zirconium titanium germanide (ZrTiGe) (No. 189) by PBEsol+DMFT → maximum PM-phase persistent d-shell moment 0.210 Bohr magnetons, highest instantaneous on-site magnetic moment of the d electrons 1.643 Bohr magnetons, m*/m_band 1.171
ZrIn6 intermetallic (No. 225) by r²SCAN → B_0 59 GPa
Co5Al2 intermetallic (No. 166) by r²SCAN → density of states within about 0.2 eV of the Fermi energy 0.719 states/eV per atom, spin polarisation in the vicinity of the Fermi level -55.70 %, max. atomic spin moment m_s 2.019 Bohr magnetons
thallium tungsten oxide (Tl6WO12) (No. 148) by r²SCAN → formation energy from the elements -1.1 eV atom⁻¹
gallium selenide (GaSe2) (No. 1), +2.4% strain along [100], no Poisson relaxation by HSE → m_e* 0.25 m0
Fe2TeS6 (No. 136), at 5 gigapascals by DFT-LDA → net spin moment 0.3 Bohr magnetons per atom
In6AlAs5Sb2 (No. 160) by PET-OMAD-S (machine-learned potential) → stiffness matrix element C44 21.08 GPa, ν_VRH 0.297, Vickers hardness (empirical model) 3.532 GPa, isotropic aggregate V_P 3.869 km/s, v_t (polycrystal) 2.078 km/s, elastic Debye temperature θ_D 224.3 K
calcium magnesium lead phosphide (CaMgPb2P4) (No. 82) by EV93 → m_e* 0.20 m0
AgCuAuI2Br2 (No. 40) by DFT-LDA (remark: doubtful: it includes the strain energy of another functional's geometry) → total energy with respect to the C2-ordered phase 19.43 meV/atom
RuNi2Cu3 intermetallic (No. 6), biaxially strained by +2% in the (010) plane by r²SCAN → longest Ni–X distance (X = first-shell neighbor) 2.628 Å, lattice strain perpendicular to the (010) planes -1.303 %
Ag2ZnSiO4 (No. 7), +1.6% biaxial (001) strain at constant perpendicular cell length by HSE → computed direct band gap 2.282 eV
calcium silver gold phosphide (Ca2Ag7AuP4) (No. 6), biaxially strained by -1.2% in the (001) plane by SevenNet-l3i5 (machine-learned potential) → V/N 19 Å³ per atom
iron copper silicide (FeCuSi) (No. 194) by r²SCAN (remark: not the ground state; doubtful) → stiffness matrix element C11 146.2 GPa, stiffness matrix element C12 239.2 GPa, stiffness matrix element C13 41.59 GPa, stiffness matrix element C33 316.1 GPa, stiffness matrix element C44 5.33 GPa
Fe2Co intermetallic (No. 164), biaxially strained by +2.4% in the (0001) plane by GGA-PBEsol → length of lattice vector a 4.049 Å, cell parameter along the c axis 2.403 Å, volumetric mass density 8.305 g/cm^3, average nearest-neighbor distance ⟨d_NN⟩ 2.403 Å, shortest Co–neighbor distance in the first coordination shell 2.403 Å, longest Co–X distance (X = first-shell neighbor) 2.466 Å
Rh3Ni5 (I-4m2) by GGA-PBEsol → net spin moment 0.5 Bohr magnetons per atom
Rh3Ga intermetallic (No. 225) by WC (remark: doubtful) → lowest zone-centre optic mode frequency (negative when imaginary) 84.37 cm^-1
C31H19N3 (No. 9), at 4.5 gigapascals by RS-DDH → computed direct band gap 3.560 eV
Ni3P (I-4), +1.2% uniaxial strain along [001] by GGA-PBEsol → V/N 11 Å³ per atom [experimental value: unstrained Ni3P (I-4): volume 10.98 Å³/atom (diffraction)]
strontium telluride (Sr4Te3) (No. 166), uniaxial [1-100] strain of -0.8% by MACE-MPA-0+D3(BJ) (machine-learned potential) → ΔE vs. the undeformed cell 0.245 meV/atom, longitudinal stress in uniaxial tension (+) or compression (−) -0.241 GPa
Ba2InBi5 intermetallic (No. 107), uniaxial [110] strain of -2.4% by GGA-PBEsol → V/N 32 Å³ per atom
cobalt zinc boride (Co3Zn2B2) (No. 65), using the Co3Al2B2 cell parameters by HSE (remark: doubtful: the cell isn't fully relaxed) → density of states within about 0.2 eV of the Fermi energy 0.145 states/eV per atom, spin polarisation in the vicinity of the Fermi level 24.65 %, max. atomic spin moment m_s 1.790 Bohr magnetons
zirconium niobium silicide (Zr3Nb5Si8) (No. 6) by PET-MAD-S 1.6 (machine-learned potential) → B_0 167 GPa
MgSc4Co5 (P4/mmm) by GGA-PBEsol → R(589 nm) 43.96 %, refractive index at 589 nm 2.908, k (589 nm) 2.342, refractive index at 193 nm 0.831, k (193 nm) 2.075
anatase-type tin dioxide by rigid-ion Morse (force field) → V/N 13 Å³ per atom [experimental value: SnO2 (P42/mnm): volume 11.92 Å³/atom (diffraction)]
Co2Pt2Fe intermetallic (No. 44) by PET-OMat-S (machine-learned potential) → B_0 174 GPa
tetragonal pentatungsten trisilicide, biaxially strained by -0.8% in the (110) plane by HSE → density of states within about 0.4 eV of the Fermi energy 0.423 states/eV per atom, ΔE vs. the undeformed cell 3.181 meV/atom, mean biaxial stress (tension positive) -4.589 GPa
Zr3ZnIn2 intermetallic (No. 123) by r²SCAN → formation energy from the elements -0.4 eV atom⁻¹
ruthenium gallium germanide (Ru3GaGe2) (No. 191), P6/mmm ordered phase, 30% dissimilar pairs by GGA-PBEsol → V/N 16 Å³ per atom
HfTiZr2Pt2Si6 (No. 8), using the HfTiZr2Ni2Si6 cell parameters by r²SCAN → density of states within about 0.4 eV of the Fermi energy 0.545 states/eV per atom
CoIn6 intermetallic (No. 123), +2% strain along [100], no Poisson relaxation by r²SCAN → average nearest-neighbor distance ⟨d_NN⟩ 2.839 Å, shortest In–neighbor distance in the first coordination shell 2.687 Å, longest In–X distance (X = first-shell neighbor) 3.436 Å
Hf2PtGe (P21/m), on the lattice of Hf2CoGe by r²SCAN → average nearest-neighbor distance ⟨d_NN⟩ 2.596 Å, ⟨d_NN⟩ (Pt site, 9-fold coordination) 2.710 Å
Cd4Mg6TeS3Se6 (No. 6) by HSE → computed direct band gap 2.195 eV